Simulation summary

Calculations on Br4ClILa2 [Amm2] (at p = 1 GPa) with GGA-PBEsol yield an atomic volume of 29.7 Å^3/atom.
Calculations on MgSe2Sr [R3m] with r²SCAN yield an atomic volume of 25.4 Å^3/atom.
With rVV10, we obtain for Bi2GeSnTe5 [R3m] an atomic volume of 34.7 Å^3/atom.
With r²SCAN, we obtain for CaGaPtY [Amm2] an atomic volume of 23.6 Å^3/atom.
With MACE-MPA-0 (machine-learned potential), we obtain for PbSnSSe [Cm] an atomic volume of 28.5 Å^3/atom.
With PET-OMat-S (machine-learned potential), we obtain for Sr3VO4 [P2/c] an atomic volume of 15.7 Å^3/atom.
Calculations on BrCa2F3 [Pn-3m] with GGA-PBEsol yield an atomic volume of 18.1 Å^3/atom.
With r²SCAN, we obtain for K2Se4TaTl [I-42m] ((001) in-plane biaxial strain of -1.2%) an atomic volume of 31.5 Å^3/atom.
With GGA-PBEsol, we obtain for Al2As5B2In [R3m] an atomic volume of 20.0 Å^3/atom.
Calculations on Nb2SnTi [P4_2/mmc] with r²SCAN yield an atomic volume of 18.4 Å^3/atom.
Calculations on InS3Sb [C2/m] ((100) in-plane biaxial strain of +0.5%) with PET-MAD-S 1.6+D3(BJ) (machine-learned potential) yield an atomic volume of 24.2 Å^3/atom.
With MACE-MPA-0 (machine-learned potential), we obtain for Nb6As5P [P-62m] an atomic volume of 17.2 Å^3/atom.
With HISS, we obtain for C2Nb4PSn [P-6m2] an atomic volume of 14.4 Å^3/atom.
Calculations on D022 Al3Nb [I4/mmm] (-0.5% [100] uniaxial strain) with revTPSS yield an atomic volume of 15.7 Å^3/atom.
Experimentally, AsGaO4 (P3121) has a volume of 13.63 Å³/atom (293 K, diffraction). With r²SCAN+D3(BJ), we obtain for AsGaO4 [I4_1/amd] an atomic volume of 10.3 Å^3/atom.
Experiment gives unstrained Cl3MgRb (P63/mmc) a volume of 25.54 Å³/atom (diffraction). With r²SCAN+D4, we obtain for cubic perovskite Cl3MgRb ((110) in-plane biaxial strain of +0.5%) an atomic volume of 25.0 Å^3/atom.
Calculations on TiPdAu [I4mm] with r²SCAN yield an atomic volume of 16.1 Å^3/atom.
Calculations on MgHgS2 [R3m] with r²SCAN yield an atomic volume of 24.3 Å^3/atom.
With GGA-PBEsol, we obtain for CaMgSb [I4/mmm] an atomic volume of 26.0 Å^3/atom.
With BEEF-vdW, we obtain for SrCaMg4Al2Sn2 [Amm2] an atomic volume of 26.4 Å^3/atom.
With r²SCAN, we obtain for Ge3La4Sn [Cm] an atomic volume of 28.4 Å^3/atom.
Calculations on AlBa2BiO6 [Fm-3m] with SevenNet-0 (machine-learned potential) yield an atomic volume of 14.1 Å^3/atom.
Calculations on Al3CoNiRu [P4mm] with r²SCAN yield an atomic volume of 12.2 Å^3/atom.
Calculations on GeSi8C [R3m] with r²SCAN yield an atomic volume of 18.4 Å^3/atom.